Simulation summary

La2AsBi (space group R-3m, No. 166) by BEEF-vdW → computed energy band gap 0.0 eV
LiTiIrSn (space group F-43m, No. 216) by HSE → computed energy band gap 1.8 eV
CuIrS2 (space group P2/m), (100) surface, 11.8 Å film by HSE → computed energy band gap 1.5 eV
Hf3Zr3S2Se10 (space group Cm, No. 8) by evGW0@r2SCAN → computed energy band gap 1.2 eV
Heusler YPd2Sn (110), slab thickness = 9.5 Å by HSE → computed energy band gap 0.0 eV [measured: bulk YPd2Sn (Fm-3m): band gap 0 eV (a metal, no gap)]
TaMoFe4, film with its surfaces parallel to the (10-10) planes, ≈8 Å thick, Fe → Co substitution at the outermost Fe sites by GGA-PBEsol → computed energy band gap 0.0 eV
InAuCuBi (11-20) (space group P3m1, No. 156), slab thickness = 6.5 Å by r²SCAN → computed energy band gap 0.0 eV
Pt3SSe3Te2 (space group Cm) by HSE → computed energy band gap 0.0 eV
L21 TaCo2Ga (110), slab thickness = 6.2 Å by r²SCAN → computed energy band gap 0.0 eV
Li2SnF6 (space group P321, No. 150) by r2SCAN0 → computed energy band gap 9.3 eV
Ag2CoAlS4 (space group C2, No. 5) by GGA-PBEsol → computed energy band gap 0.0 eV
Mg3PdGa2Al3 (space group P-62m, No. 189) by GGA-PBEsol → computed energy band gap 0.0 eV
Pd2Au2Bi, film with its surfaces parallel to the (100) planes, thickness t ≈ 14 Å (ordered-cell indices), Cu substitution at the outermost Au sites by GGA-PBEsol → computed energy band gap 0.0 eV
CsAcTe2 (space group R-3m, No. 166) by HSE → computed energy band gap 2.6 eV
Sn4Ge4SeSTe6 (space group P-1, No. 2) by HSE → computed energy band gap 0.4 eV
TaWSi4 (101) (space group P4/mmm, No. 123), slab thickness = 12.0 Å by HSE → computed energy band gap 0.0 eV
NbW4Mo (11-20) (space group P3m1, No. 156), slab thickness = 6.7 Å by MS-B86bl → computed energy band gap 0.0 eV
CsBr (space group P63/mmc, No. 194) by WC → computed energy band gap 4.1 eV [measured: CsBr (CsCl type, Pm-3m): band gap 7.3 eV (mostly low-temperature values)]
MgIn2Se4 (101) (space group I-42m, No. 121), slab thickness = 20.7 Å by HSE → computed energy band gap 1.8 eV
HfAgZn (100) (space group I4mm, No. 107), slab thickness = 7.6 Å by HSE → computed energy band gap 0.0 eV
KLuO2 (space group P63/mmc, No. 194) by HISS+SOC → computed energy band gap 6.2 eV
CoPtNi3 (11-20) (space group R3m, No. 160), slab thickness = 6.4 Å by HSEsol → computed energy band gap 0.0 eV
Ti2CO, film with its surfaces parallel to the (110) planes, film thickness ~8 Å by r²SCAN → computed energy band gap 0.0 eV
LaBS3 (space group P21/m), (100) surface, 10.0 Å film by HSE → computed energy band gap 2.7 eV [measured: bulk LaBS3 (Pna21): band gap 3.18 eV]
KAuC2 (space group P4/mmm, No. 123) by GGA-PBEsol (remark: doubtful) → computed energy band gap 1.8 eV
MgV5Ru6 (space group Immm), (001) surface, 18.9 Å film by HSE → computed energy band gap 0.0 eV
TiNi3Al4 (100) (space group I4/mmm, No. 139), slab thickness = 3.9 Å by HSEsol → computed energy band gap 0.0 eV
Mg2Tl (10-10) (space group P-62m, No. 189), slab thickness = 7.0 Å by r²SCAN → computed energy band gap 0.0 eV
HgZnS2, film with its surfaces parallel to the (11-20) planes, thickness t ≈ 8 Å (ordered-cell indices), Te substitution at the outermost S sites by HSE → computed energy band gap 2.4 eV
Ga3PAs2 (space group Cmc21) by HSE12 → computed energy band gap 1.8 eV
CrRu2 (space group C2/m, No. 12) by HSE03 → computed energy band gap 0.0 eV
In4GaP4Sb (010) (space group Imm2, No. 44), slab thickness = 6.3 Å by HSE → computed energy band gap 0.2 eV